Calculated properties

## MgSi (P2_1/m)
DFT-PBEsol results
cell volume per atom: 18.9 Å^3/atom

## ZnCd4In2S8 (I-4m2)
PET-OMAD-S (machine-learned potential) results
cell volume per atom: 24.0 Å^3/atom

## Au2Cu2TiS4 (I-42m)
HISS results
cell volume per atom: 19.7 Å^3/atom

## HgBe3S2Se2 (Pmm2), (001) in-plane biaxial strain of -1.6%
MACE-MPA-0 (machine-learned potential) results
cell volume per atom: 18.3 Å^3/atom

## Nb3Mo3RuRh (Pmm2)
DFT (r2SCAN) results
cell volume per atom: 16.1 Å^3/atom

## ordered PbS0.25Se0.25Te0.5 (R3m)
BLYP results
cell volume per atom: 34.2 Å^3/atom

## Mg2HgSeTe2 (Cm)
DFT-PBEsol results
cell volume per atom: 31.3 Å^3/atom

## CuAu-type copper indium disulfide, (110) in-plane biaxial strain of -1.5%
DFT (r2SCAN) results
cell volume per atom: 21.0 Å^3/atom
measured: unstrained CuInS2 (I-42d): volume 21.20 Å³/atom (diffraction)

## Cs2FeCdC6N6 (Fm-3m), 8 GPa
DFT-PBEsol results
cell volume per atom: 17.0 Å^3/atom

## ordered Al0.5Ga0.5Pt (I4/mmm)
PET-OMat-S (machine-learned potential) results
cell volume per atom: 15.0 Å^3/atom

## MgTiCuZn (F-43m), 5 GPa
DFT (r2SCAN) results
cell volume per atom: 14.4 Å^3/atom

## 2H-elemental silicon, -1% axial strain in the [0001] direction
modified Tersoff (force field) results
cell volume per atom: 19.9 Å^3/atom
measured: unstrained Si (Fd-3m): volume 20.02 Å³/atom (298 K, diffraction)

## ZrAlC2 (P4/mmm)
BEEF-vdW results
cell volume per atom: 11.8 Å^3/atom

## 3R-tungsten(IV) sulfide (R3m), -0.8% axial strain in the [1-100] direction
GFN1-xTB (tight binding) results
remark: doubtful: it relaxed to a cell whose proportions differ from the given one's by over 8%
cell volume per atom: 16.9 Å^3/atom
measured: unstrained WS2 (R3m): volume 17.74 Å³/atom (diffraction)

## ordered PtAl0.25Ga0.75Ge (P-43m), -2% axial strain in the [001] direction
hybrid DFT (HSE06) results
cell volume per atom: 17.5 Å^3/atom

## In2HgTe2 (P2_1/m)
DFT-PBEsol results
cell volume per atom: 29.7 Å^3/atom